Computed values

MoWSe4 [P-6m2]; rev-vdW-DF2; calculated direct gap E_g,dir: 1.286 eV [experimental value: MoWSe4 (alloy, P63/mmc): smallest direct gap = 1.6 eV (80 K, reflectance)]
ordered AlP0.6As0.4 [No. 160]; PET-OMat-S (machine-learned potential); bulk modulus B_0: 75 GPa
MnPbO3 [No. 167], at 2.5 GPa; DFT (PBE); calculated E_g: 0.00 eV
In2TeSe, sheet; HSE06 hybrid DFT; calculated direct gap E_g,dir: 1.925 eV
SbGaSe2Te, 2D sheet, -0.5% biaxial strain in its plane; PW91 (remark: doubtful); ionisation energy: 4.53 eV
KZn2Ga [No. 216]; rVV10; E_f: 0.15 eV/atom
ZrPtSe4 [P-3m1]; r2SCAN+rVV10; cell volume per atom: 23.6 A^3/atom
Co3Pt2Ni3 [P4mm]; WC; density of states N(E) averaged over approximately E_F ± 0.2 eV: 1.142 states/eV per atom; spin polarisation near the Fermi level: -51.25 %; highest spin magnetic moment among all atomic sites: 1.749 Bohr magnetons
Li2CrO3 [No. 9]; DFT (PBE); E_f: -2.02 eV/atom
MgCdZnO3 [P3m1], -3% biaxial strain in the (0001) plane; DFT (PBE); m_h* (harmonic average over directions): 1.022 mₑ
ordered In0.75Al0.25P0.75As0.25 [No. 39]; DFT (PBE) (remark: doubtful: it includes the strain energy of another functional's geometry); ΔE vs. Cm order: 0.025 meV atom⁻¹
GeTiO3 [No. 38]; PBE+U; cell volume per atom: 12.6 A^3/atom